Computed values

| Crystal | Symmetry | System | Method | Remark | Result | experiment |
|---|---|---|---|---|---|---|
| Sr2LuBiO6 | C2/m | +1.6% biaxial strain in the (010) plane | PET-OMat-S (machine-learned potential) | - | elastic strain energy 5.939 meV/atom; average in-plane stress (σxx + σyy)/2 (tensile > 0) 3.851 GPa | - |
| Ni2O3 | Ia-3 | - | AM05 | doubtful: it includes the strain energy of another functional's geometry | E_f -0.78 eV/atom | Ni2O3 (phase not stated): formation enthalpy = -490 kJ/mol (298 K) |
| Ag2MgSiO4 | I-4 | at 4 GPa | TASK | doubtful | hole effective mass (harmonic mean over directions) 2.451 m_e | - |
| Sr2Ti2Sb2OF2 | I4/mmm | +1% biaxial strain in the (001) plane | BLYP | - | N(E) within ~0.2 eV of EF 0.441 states/eV per atom | - |
| caesium hexafluoroiridate(IV) (Cs2IrF6) | P-3m1 | - | DFT-PBEsol | - | N(E) within ~0.2 eV of EF 0.886 states/eV per atom; spin polarization P close to the Fermi level -98.64 %; modulus of rigidity (Hill average) 9.28 GPa; E_VRH 24.39 GPa; C11 41.76 GPa; C12 19.59 GPa | - |
| Cr8Ru | I4/mmm | +1.5% biaxial strain in the (001) plane | DFT-PBEsol | - | V/N 11.7 Å³ per atom | - |
| C2H6N10S2 | P-1 | +1% biaxial strain in the (001) plane | r²SCAN+D3(BJ) | - | V/N 10.6 Å³ per atom | - |
| Sn3PbO8 | Pm | -2% biaxial strain in the (001) plane | DFT-r2SCAN | - | unit-cell parameter a 5.334 Å; cell length b 3.308 Å; c-axis length 8.314 Å; calculated density 7.828 g/cm³; average nearest-neighbor distance ⟨dNN⟩ 2.100 Å; shortest Sn nearest-neighbour distance 2.057 Å | - |
| FeCo7 | P-6m2 | - | DFT (LDA) | - | N(E) within ~0.2 eV of EF 0.931 states/eV per atom; spin polarization P close to the Fermi level -64.12 %; largest on-site spin moment 2.504 Bohr magnetons | - |
| B-ditantalum pentoxide | C2/c | +2.25% uniaxial strain along [100] | DFT-r2SCAN | - | V/N 12.1 Å³ per atom | unstrained Ta2O5 (Pmmm): volume = 12.73 Å³/atom (diffraction) |
| Sr2TiBiO6 | R-3 | - | DFT-PBEsol | - | E_f -2.53 eV/atom | - |
| Ce2PdIn8 | P4/mmm | at 2 GPa | DFT-PBEsol | - | largest on-site spin moment 0.451 Bohr magnetons | - |